Computed values

formula & symmetry & functional & remark & mean atomic volume [Å3/atom] & experiment \\
\hline
MgSc$_3$Ni$_2$ & P4/mmm, #123 & DFT (r2SCAN) & - & 18 & - \\
In & Im$\bar{3}$m, #229 & DFT (r2SCAN) & - & 27 & In (I4/mmm): volume 26.14 Å³/atom (diffraction) \\
Nb$_2$CuZn$_3$ & P6$_3$/mmc, #194 & DFT (PBEsol) & - & 14 & - \\
IrAgPtNiAl$_4$ & Amm2, #38 & PET-OMat-S (machine-learned potential) & - & 14 & - \\
ZrU3S4Se4 & Pm & MACE-MPA-0 (machine-learned potential) & - & 21 & - \\
Cs$_2$Rb$_2$OAt$_2$ & I4/mmm, #139 & hybrid DFT (HSE06) & - & 46 & - \\
AgCuIn$_4$ & P4/mmm, #123 & DFT (r2SCAN) & - & 22 & - \\
Sr6IrRhC6P4N2 & Pm & DFT (PBEsol) & - & 21 & - \\
CdIn2SnAsP3 & Cm & DFT (PBEsol) & - & 26 & - \\
Ti$_2$Pt$_2$S$_5$O$_3$ & Cm, #8 & SevenNet-0 (machine-learned potential) & - & 16 & - \\
CuAu$_3$InSb & R3m, #160 & DFT (r2SCAN) & - & 19 & - \\
WCo$_5$ & Pm, #6 & DFT (PBEsol) & doubtful: it relaxed to a cell whose proportions differ from the given one's by over 8% & 11 & - \\
AlGaSSe$_2$ & Cc, #9 & DFT (r2SCAN) & - & 24 & - \\
Sn$_2$Ge$_2$STe$_3$ & P$\bar{1}$, #2 & DFT (PBEsol) & - & 26 & - \\
In6GaBi & P4/mmm & DFT (r2SCAN) & - & 26 & - \\
Cs2MgFeH6 & P-3m1 & DFT (PBEsol) & - & 16 & - \\